Calculated properties

Formula & Symmetry & Case & Method & Remark & Result & lab value \\
\hline
rhombohedral BaTiO3 & R3m & - & GLLB-SC & - & electron effective mass m* 1.60 m_e & BaTiO3 (P4mm): electron mass 6.5 m_e (n-type) \\
ordered Sn$_{0.5}$Ge$_{0.5}$O$_{2}$ & Cmmm & - & rev-vdW-DF2 & without LO-TO splitting & maximum zone-center phonon frequency (no LO-TO splitting) 731 cm^-1 & - \\
BiSbSe$_{3}$ & R3m & under 2 GPa & r2SCAN meta-GGA & - & cell volume per atom 26 Å³ per atom & - \\
C15 NaPt$_{2}$ & Fd$\bar{3}$m & - & vdW-DF-cx & without LO-TO splitting & maximum zone-center phonon frequency (no LO-TO splitting) 241 cm^-1 & - \\
NbO$_{4}$V & I$\bar{4}$m2 & ferromagnetic configuration & DFT (PBE) & - & density of electronic states g(E) within roughly 0.4 eV on either side of the Fermi level 0.506 states/eV per atom; near-E$_{F}$ spin polarization 88.00 %; largest local magnetic moment (spin contribution) 1.380 Bohr magnetons & - \\
Pb2SnI6 & P-3m1 & - & r²SCAN+rVV10 & - & electron effective mass m* 0.37 m_e & - \\
HfO$_{6}$Si$_{2}$ & C222 & - & SevenNet-0 (machine-learned potential) & - & cell volume per atom 17 Å³ per atom & - \\
ordered GaP$_{0.4}$As$_{0.6}$ & R3m & - & DFT (PBE) & - & electron effective mass m* 0.05 m_e & - \\
Be$_{3}$O$_{4}$Zn & I$\bar{4}$2m & biaxially strained by +1.5% in the (001) plane & PBE0@PBE & - & calculated minimum direct energy gap 7.012 eV & - \\
MgPt$_{2}$ & Fd$\bar{3}$m & - & r2SCAN meta-GGA & - & cell volume per atom 17 Å³ per atom & - \\
Na2ZnBr4 & Pnma & -0.75% biaxial strain in the (001) plane & r2SCAN meta-GGA & - & unit-cell parameter a 14.37 Å; unit cell dimension b 8.390 Å; lattice parameter c 6.775 Å; ρ$_{calc}$ 3.504 g/cm3; mean NN distance 2.557 Å; shortest bond length from Na to its first coordination sphere 2.909 Å & Na2ZnBr4 (Pnma): a = 14.463, b = 8.53, c = 6.766 Å (diffraction, on the paper's own axes) \\
Hf$_{3}$N$_{4}$V & Pm$\bar{3}$m & at the lattice parameters of Hf$_{3}$TiN$_{4}$ & DFT (PBEsol) & - & bulk modulus 271 GPa & - \\
Ge2BiSb3S8 & R3m & - & rev-vdW-DF2 & - & cell volume per atom 24 Å³ per atom & - \\
vesignieite BaCu$_{3}$H$_{2}$O$_{10}$V$_{2}$ & C2/m & biaxially strained by +2% in the (010) plane & DFT (PBEsol) & - & unit-cell parameter a 10.39 Å; unit cell dimension b 5.835 Å; lattice parameter c 7.944 Å; ρ$_{calc}$ 4.668 g/cm3; mean NN distance 1.636 Å; shortest bond length from Cu to its first coordination sphere 1.904 Å & BaCu3H2O10V2 (C2/m): a = 10.271, b = 5.911, c = 7.711 Å (on the paper's own axes); unstrained BaCu3H2O10V2 (vesignieite): density 4.682 g/cm³ (single crystal, calculated specific gravity, X-ray cell) \\
ReSTe & R3m & +2% (0001) biaxial strain, out-of-plane dimension fixed & rev-vdW-DF2 & - & density of electronic states g(E) within roughly 0.2 eV on either side of the Fermi level 0.902 states/eV per atom; average v$_{F}$ 2.534 10⁵ m/s & - \\
ordered PtGe$_{0.25}$Si$_{0.75}$ & Cmc2$_{1}$ & - & DFT (PBEsol) & - & density of electronic states g(E) within roughly 0.4 eV on either side of the Fermi level 0.254 states/eV per atom & - \\